First-principles data

1. TiLi2GeO5 (P4/nmm): PBE0 lattice parameter a 6.591 Å, length of lattice vector c 4.451 Å [measured: a = 6.611, c = 4.437 Å (X-ray powder diffraction)]
2. LaTe3 (Cmcm): r2SCAN+D4 cell volume per atom 32.6 Å³/atom
3. B1 KH: BEEF-vdW formation energy -0.26 eV atom⁻¹ [measured: formation enthalpy -57.79 kJ/mol (298 K)]
4. GdPt (Pnma): r2SCAN+D3 μ_spin(Gd) 7.08 μB
5. wurtzite ZnS (P63mc): HSEsol bulk modulus 81 GPa [measured: bulk modulus 80 GPa (energy-dispersive x-ray diffraction in a diamond anvil cell)]
6. alpha-Zn3P2 (P42/nmc): vdW-DF-cx cell volume per atom 18.2 Å³/atom [measured: volume 18.59 Å³/atom (diffraction)]
7. TbB4 (P4/mbm): PBE formation energy -0.60 eV atom⁻¹
8. SrMn2As2 (P-3m1): r2SCANh (remark: in its own antiferromagnetic order) magnetization M 0.00 μ_B/atom